DFT results

compound & symmetry & case & functional & remark & VBM depth below vacuum [eV] & lab value \\
\hline
Cs2BaI4 & C2/m & (010) surface, 5.1 Å film & HSE06 & - & 6.81 & - \\
(100)-oriented Al₅PSb₄ surface & I4̄ & 19.0 Å film & LDA & - & 4.93 & - \\
MgPb2Se3 & P-3m1 & (10-10) surface, 7.2 Å film & WC & - & 4.73 & - \\
In₂HfSe₃ & P2₁/m & 2D sheet, 2 layers & rVV10 & - & 4.09 & - \\
(112̄0)-oriented LiMnIrO₆ surface & P312 & 7.5 Å film & r²SCAN & doubtful & 6.81 & - \\
(100)-oriented Rb₂KTcO₄ surface & I4̄ & 9.5 Å film & SCAN+rVV10 & - & 2.99 & - \\
(101̄0)-oriented KRhSe₂ surface & P3̄m1 & 6.6 Å film & LAK & - & 4.63 & - \\
(110)-oriented Cs₂KIrF₆ surface & Fm3̄m & 12.8 Å film & HISS & - & 5.83 & - \\
(101)-oriented anatase TiO₂ surface & I4₁/amd & 3.5 Å film & HSE06 & - & 8.89 & ionisation energy = 8.07 eV ((101) face, photoelectron spectroscopy) \\
(100)-oriented SrSbO₂Cl surface & Cmcm & 8.5 Å film & r²SCAN & - & 6.05 & - \\
WMo₂S₄Te₂ & Cm & 2D sheet, 2 layers & r2SCAN+D3(BJ) & - & 5.10 & - \\
Ca2SiO4 & C2/c & (001) surface, 5.9 Å film & HSE06 & - & 7.44 & - \\